r2SCAN+rVV10 predicts that K₂Sc₄S₅ (P3̄m1) has a density of 2.83 g/cm3, an E_hull (compound itself excluded from the hull) of 34 meV atom⁻¹, a cohesive energy (E_coh) of 4.99 eV per atom and an electronic density of states at the Fermi level N(EF) of 0.40 per eV per atom. r2SCAN meta-GGA predicts that Na₇Ba₄CaMg₄SiO₄(PO₄)₇ (P1) has a density of 3.91 g/cm3, an E_hull (compound itself excluded from the hull) of 6 meV atom⁻¹ and a cohesive energy (E_coh) of 5.43 eV per atom. r2SCAN+rVV10 predicts that Zn₃Al₂Sn₃As₈ (I4̄3m) has a ΔEf of -0.3 eV per atom. r2SCAN meta-GGA predicts that Li₂PrAlO₄ (I4̄2m) has an atomic volume of 11 Å³ per atom. r2SCAN meta-GGA gives AgGe₁₀O₁₆ (C2) a theoretical band gap of 0.0 eV. optB86b-vdW gives Li₄O(OH)₂ (I4/mmm) a ΔEf of -1.7 eV per atom. r2SCAN meta-GGA gives LiZnAlAs₂ (P4̄m2) an atomic volume of 19 Å³ per atom. HSE06 (on a learned potential's structures, which DFT didn't relax again where its forces were small, with any size correction from that potential's own relaxations, and in HSE06's lattice) predicts that ScAlV₂O₆ (R3) (ion: Cu, by: interstitial, directions: 1) has a lowest barrier to long-range interstitial Cu migration with the HSE06 hybrid functional of 0.98 eV. r2SCAN meta-GGA predicts that Lu₂Mg₃O₆ (R3m) has a density of 5.95 g/cm3, an E_hull (compound itself excluded from the hull) of 179 meV atom⁻¹ and a cohesive energy (E_coh) of 6.00 eV per atom. Experimentally, Nb3Si (P42/n) has a volume of 16.95 Å³/atom (diffraction). r2SCAN meta-GGA predicts that tetragonal Nb₃Si has an atomic volume of 17 Å³ per atom. r2SCANh gives Cd₇AlP₁₆ (P1) a magnetic moment per atom of 0.0 μ_B/atom. r2SCAN meta-GGA predicts that Sr15PtTi16O48 (I4mm) has a magnetic moment per atom of 0.0 μ_B/atom. r2SCAN meta-GGA gives La₅RuS₄ (I4/m) an atomic volume of 26 Å³ per atom. r2SCAN meta-GGA predicts that Li₂MgO₂ (Ibca) has a density of 2.34 g/cm3, an E_hull (compound itself excluded from the hull) of 81 meV atom⁻¹ and a cohesive energy (E_coh) of 4.41 eV per atom. a hybrid's calculation of manganese's light (HSE06 ΔSCF on r2SCAN+U's structure, scaled to measurement) gives Li₂ZnF₄ (P4₁22) a luminescence energy of divalent manganese of 2.01 eV. r2SCAN+rVV10 gives SrCaSi (P4/nmm) a density of 2.79 g/cm3, an E_hull (compound itself excluded from the hull) of 55 meV atom⁻¹ and a cohesive energy (E_coh) of 3.50 eV per atom. r2SCAN+D4 gives zirconium difluoride (P6₃/mmc) a compression modulus of 53 GPa. the study of a defect (r2SCAN, against HSE06's band edges, with one trapped carrier's self-interaction removed) predicts that a Ca_La center in ordered LaGa₀.₅Al₀.₅O₃ (R3̄) has a defect formation energy at mid-gap under the most favorable growth conditions of -0.44 eV. r2SCAN meta-GGA gives NiCu₂In₅Sn (P4/mbm) (remark: −1.20 eV and −0.96 eV on other faces) a COOH adsorption energy using the regularized-restored SCAN (r²SCAN) functional of -0.86 eV. r2SCAN meta-GGA gives Zr3CoSi3 (C2/m) a density of 6.00 g/cm3, an E_hull (compound itself excluded from the hull) of -2 meV atom⁻¹, a cohesive energy (E_coh) of 6.04 eV per atom and an electronic density of states at the Fermi level N(EF) of 0.37 per eV per atom. HSE06 hybrid DFT predicts that Li₂UMo₂O₁₀ (P1̄) has a theoretical band gap of 4.6 eV. HSE06 hybrid DFT predicts that lautite (CuAsS) (Pnma) has a magnetic moment per atom of 0.0 μ_B/atom. In experiments on VO2 (P21/c), the volume is 9.84 Å³/atom (diffraction). r2SCAN+U predicts that vanadium dioxide (C2/c) has an atomic volume of 12 Å³ per atom. r2SCAN meta-GGA predicts that Bi₂MgCdZnBr₁₂ (P312) has an elastic shear modulus of 6 GPa and an E-modulus of 14 GPa.